DFT results

ordered MoS1.5Se0.5 in P21/m (+0.5% uniaxial deformation along [010]) was studied in optB88-vdW, where its hole conductivity effective mass (directional harmonic mean) equals 0.760 mₑ.
chalcopyrite CuBS2 (-1.2% equibiaxial strain in (001)) was studied in GLLB-SC, where its calculated lowest direct bandgap equals 3.212 eV. In experiments on unstrained CuBS2 (I-42d), the band gap is 3.61 eV (powder, UV-Vis diffuse reflectance).
Within DFT (LDA), Sc4AsN3 in Cm is found to have a Voigt–Reuss–Hill shear modulus of 31.98 GPa, a Young's modulus E in the Hill approximation of 83.93 GPa, a ν (Hill average) of 0.312, a longitudinal acoustic velocity (polycrystalline average) of 5.517 km/s and an aggregate shear-wave velocity VS of 2.883 km/s.
Within WC, RhCo in Cmmm is found to have a net magnetic moment μ of 1.15 Bohr magnetons per atom.
YAu2Cd in Fm-3m was studied in DFT (LDA), where its density of states N(E) averaged over approximately EF ± 0.2 eV equals 0.533 states/eV per atom and its mean carrier speed at the Fermi energy equals 7.300 10⁵ m/s.
ordered AuGa1.5Al0.5P3 in Cm was studied in DFT (PBE), where its mean distance d_avg of the 4 nearest atoms from the Au site equals 2.429 Å.
Within DFT (PBE), tetragonal CaWO4 is found to have a density of 5.875 g/cm³, a mean nearest-neighbour distance of 1.919 Å, an a of 5.315 Å, a unit-cell edge length c of 11.52 Å and a mean distance d_avg of the 4 nearest atoms from the W site of 1.809 Å. Measurements on CaWO4 (I41/a) find a density of 6.1 g/cm³ (scheelite, single crystal) and a = 5.24, c = 11.35 Å (scheelite, powder, XRD).
Within r2SCAN+SOC, Zr3Al3C5 in P63/mmc is found to have a density of states N(E) averaged over approximately EF ± 0.4 eV of 0.086 states/eV per atom.
chalcopyrite CdSnSb2 (-0.75% equibiaxial strain in (001)) was studied in PET-MAD-S 1.6 (machine-learned potential), where its volume equals 34.7 A^3/atom.
GeO2 in I41/amd was studied in GW (G0W0 from PBE), where its calculated band gap equals 4.56 eV. Experiment gives GeO2 (rutile, P42/mnm) a band gap of 4.68 eV.
Within DFT (PBEsol), TiPtSi in Pnma (lattice parameters set to ZrPtSi values) is found to have a mean nearest-neighbour distance of 2.548 Å and a mean distance d_avg of the 15 nearest atoms from the Ti site of 3.036 Å.
Within DFT (r2SCAN), Sr2ZrTiO6 in I4/m (-0.75% uniaxial strain along [110]) is found to have a volume of 12.9 A^3/atom.